First-principles data

We ran PBEsol on BeZn3Te4 (P3m1) and found that its volume is 26.4 Å³/atom.
We ran TM on Ag2MgGeTe4 (I-42m) (on the lattice of K2MgGeTe4) and found that its density of states within about 0.2 eV of the Fermi level is 0.056 states/eV per atom.
When Mg3Zn4S5Se2 (R3m) (applied [0001]–[11-20] shear of +2.4%) is calculated with r2SCAN, the calculated smallest direct gap is 2.447 eV.
When TlIrTe2 (P-3m1) is calculated with SevenNet-0 (machine-learned potential), the volume is 28.5 Å³/atom.
When BaLuO6Br (P312) (pressurized to 9 GPa) is calculated with HSE03, the calculated smallest direct gap is 2.820 eV.
We ran BLYP on ordered In0.4Al0.6Sb0.8As0.2 (R3m) and found that its calculated band gap is 0.00 eV.
When magnesium boron nitride (P63/m) is calculated with PET-OMAD-S (machine-learned potential), the shear modulus (Hill average) is 87.73 GPa, the Young's modulus (Hill average) is 217.0 GPa, the elastic constant C11 is 273.4 GPa, the elastic constant C12 is 61.83 GPa, the elastic constant C13 is 94.47 GPa and the elastic constant C33 is 193.1 GPa.
When fluorite-type barium fluoride (relaxed from C2/m) is calculated with MS2 (remark: doubtful: it includes the strain energy of another functional's geometry), the formation energy is -3.82 eV/atom. In the lab, BaF2 (Fm-3m) shows a formation enthalpy of -1207.1 kJ/mol (298 K).
When InAlS2 (Cm) is calculated with MS1, the mean electron effective mass is 0.25 m_e.
We ran r2SCAN on Lu2OSeF2 (R-3m) and found that its lattice constant a is 3.832 Å, its lattice constant c is 41.75 Å, its density is 9.063 g/cm³, its mean distance to the nearest neighbour is 2.333 Å, its shortest distance from F to its first shell of neighbours is 2.217 Å and its longest distance from F to its first shell of neighbours is 2.497 Å.
When ScCuS2 (P-421m) is calculated with PBEsol, the calculated smallest direct gap is 0.983 eV. Measurements on ScCuS2 (P3m1) find a smallest direct gap of 2.3 eV (optical absorption).
We ran BEEF-vdW on TiNbNi8Ga2 (P-1) and found that its calculated band gap is 0.00 eV.
We ran AM05 on Ti2FeIr2PdAl2 (P-4m2) (+2% biaxial strain in the (001) plane) and found that its calculated band gap is 0.00 eV.
When Li7O2Cl3 (I4/mmm) is calculated with LDA, the calculated smallest direct gap is 5.080 eV.
When Ba2YPdO6 (Fm-3m) is calculated with vdW-DF3-opt1, the volume is 14.4 Å³/atom.
We ran MACE-MPA-0 (machine-learned potential) on Ba2CdO3 (Immm) and found that its lowest optical phonon at the zone centre (negative if imaginary) is -48.67 cm⁻¹.
We ran PBEsol on PbLaKSeTe2 (Cmcm) and found that its hole mass (harmonic mean over directions) is 0.628 m_e, its shear modulus (Hill average) is 6.20 GPa, its Young's modulus (Hill average) is 16.38 GPa, its Poisson's ratio (Hill average) is 0.322 and its longitudinal speed of sound in a polycrystal is 2.067 km/s.
When wurtzite Si0.5Ge0.5 (applied [11-20]–[0001] shear of +2.4%) is calculated with PBEsol, the lowest optical phonon at the zone centre (negative if imaginary) is 65.99 cm⁻¹.
We ran PBEsol on Zr2Ti3VC6 (P4/mmm) and found that its volume is 10.7 Å³/atom.
We ran PBEsol on Zn3SnO (Pm-3m) and found that its density of states within about 0.2 eV of the Fermi level is 0.389 states/eV per atom.
We ran PBEsol on Pb2Zn2STe3 (Pm) and found that its transverse speed of sound in a polycrystal is 1.629 km/s and its elastic Debye temperature is 176.3 K.
We ran PBEsol on Ga5P3Sb2 (R3m) (on the lattice of In5P3Sb2) (remark: without LO-TO splitting) and found that its highest zone-center phonon frequency is 274 cm-1.
When ordered ZnGe0.5Si0.5Sb1.5As0.5 (P1) is calculated with r2SCAN, the volume is 26.4 Å³/atom.
We ran OFR2 on PdCuAsSe (P4/nmm) and found that its volume is 21.7 Å³/atom.
We ran r2SCAN on LaAg2Al2 (I4/mmm) (-1.5% equibiaxial strain in (110)) and found that its lattice constant a is 4.540 Å, its lattice constant c is 10.31 Å, its density is 6.389 g/cm³, its mean distance to the nearest neighbour is 2.746 Å, its shortest distance from Ag to its first shell of neighbours is 2.619 Å and its longest distance from Ag to its first shell of neighbours is 2.619 Å.
We ran MS-PBEl on CaMgLa2 (Fm-3m) and found that its volume is 35.4 Å³/atom.
We ran CHGNet 0.3.0 (machine-learned potential) on CrB-type tantalum monoboride (ε_[001] = +1.5%, uniaxial) and found that its lowest optical phonon at the zone centre (negative if imaginary) is 96.23 cm⁻¹.
We ran PBEsol on LaNiSb2 (P4/nmm) (+0.5% biaxial strain in the (110) plane) and found that its volume is 23.8 Å³/atom.
When BaCu2As2 (P4/mmm) is calculated with r2SCAN (remark: doubtful: two programs disagree under PBEsol), the resistivity times mean free path, ρλ (along c) is 21.17 10⁻¹⁶ Ω m².
When RbIrS2 (R3m) is calculated with HSE06, the calculated band gap is 2.32 eV.
When CuGeAsTe (R3m) (lattice fixed to that of CuSiAsTe) is calculated with r²SCAN+SOC, the density of states within about 0.2 eV of the Fermi level is 0.240 states/eV per atom and the mean Fermi velocity is 4.325 10⁵ m/s.
When Ga2Al5P4Bi3 (R3m) is calculated with r2SCAN, the volume is 25.0 Å³/atom.